First-principles data

With LDA, we obtain for zinc incorporated on the aluminum sublattice (ZnAl) in α-RbAlF<sub>4</sub> (P4/mbm) (1 in 4) a substitution energy E<sub>sub</sub> of 8.22 eV.
Calculations on Li substituting for Na in NaMo3Se3 (P63/m) (1 in 4) with r²SCAN yield an a of 8.783 angstrom, a lattice parameter c of 4.483 angstrom, a mean distance between the dopant and its 12 nearest neighbours of 3.425 angstrom and a volume change per atom of -0.060 %.
As measured, bulk HfSe2 (P-3m1) has a band gap of 1.1 eV. With r²SCAN, we obtain for HfSe<sub>2</sub>(001) (P2<sub>1</sub>/c) (6.5 Å film) a theoretical band gap E<sub>g</sub> of 1.44 eV.
Calculations on α-GeTe(11-20) (12.5 Å film) with PBEsol yield a mean NN distance of 2.789 angstrom, a film thickness measured between the outermost atomic centers of 10.61 angstrom and a minimum interatomic distance of 2.780 angstrom.
When SnS2 (P-3m1) is measured, the electron affinity is 4.16 eV (single crystal, 300 K, slight surface contamination, possible band bending, XPS and IPES). With PBE+D3(BJ), we obtain for a sheet of 4H-SnS<sub>2</sub> (1 layer) a conduction band minimum below the vacuum level of 5.18 eV.
With PW91, we obtain for W<sub>2</sub>MoSiGe<sub>5</sub> (C2) (remark: doubtful: it includes the strain energy of another functional's geometry) a formation energy referenced to the C222 phases of W<sub>2</sub>MoSi<sub>6</sub> and W<sub>2</sub>MoGe<sub>6</sub> of 17.28 meV per atom.
With PBEsol, we obtain for PdPt<sub>2</sub>Co<sub>3</sub>O<sub>6</sub>(010) (C2/m) (4.2 Å film) a surface energy of 1.81 J/m^2.
With LDA, we obtain for gallium incorporated on the aluminum sublattice (GaAl) in Rh<sub>3</sub>Al (P6<sub>3</sub>/mmc) (1 in 6) an electronic density of states near the Fermi level (within about 0.4 eV) of 0.939 states/eV per atom.
With r²SCAN, we obtain for sulfur incorporated on the arsenic sublattice (SAs) in ordered BeGe<sub>0.5</sub>Si<sub>0.5</sub>As<sub>2</sub> (I-4) (1 in 16) an a of 5.374 angstrom, a lattice parameter c of 10.70 angstrom, a mean distance between the dopant and its 4 nearest neighbours of 2.313 angstrom and a volume change per atom of -0.436 %.
Calculations on nitrogen incorporated on the oxygen sublattice (NO) (next to 2 Nb) in Ba<sub>2</sub>FeNbO<sub>6</sub> (P4/mmm) (16.7% N) with r²SCAN yield an electronic density of states near the Fermi level (within about 0.4 eV) of 0.218 states/eV per atom, a spin polarization around the Fermi energy of 31.23 %, a total spin magnetic moment of the cell of 4.07 μB and a maximum local spin moment of 3.574 μB.
Calculations on TiMoN<sub>2</sub> (P3m1) with LDA (VWN) yield an electronic density of states near the Fermi level (within about 0.4 eV) of 0.508 states/eV per atom and a maximum local spin moment of 0.000 μB.
Calculations on a (001) film of SiO<sub>2</sub> (about 9 Å thick, with S for the outermost O) with HSE06@PBE yield a theoretical band gap E<sub>g</sub> of 4.21 eV.
With PW91, we obtain for a neutral germanium-on-silicon antisite (GeSi) (next to 4 Si) in ordered Si<sub>0.5</sub>Ge<sub>0.5</sub> (P-3m1) (under -1.2% of biaxial strain in the (0001) plane, 32-atom cell, Si-rich) an E<sub>f</sub> of -0.03 eV.
Experimentally, Ta2O5 (phase not stated) has an electron affinity of 3.3 eV. Calculations on Ta<sub>2</sub>O<sub>5</sub>(010) (Cmmm) (13.1 Å film) with PBEsol yield a conduction band minimum below the vacuum level of 4.78 eV.
Calculations on Ba<sub>3</sub>Al<sub>2</sub>Si<sub>2</sub>(100) (Immm) (4.3 Å film) with PBEsol yield an electronic density of states near the Fermi level (within about 0.2 eV) of 1.064 states/eV per atom.
Calculations on MoSi2-type CuZr<sub>2</sub>(110) (6.8 Å film) with MS2 (remark: doubtful: it includes the strain energy of another functional's geometry) yield a surface energy of 1.94 J/m^2.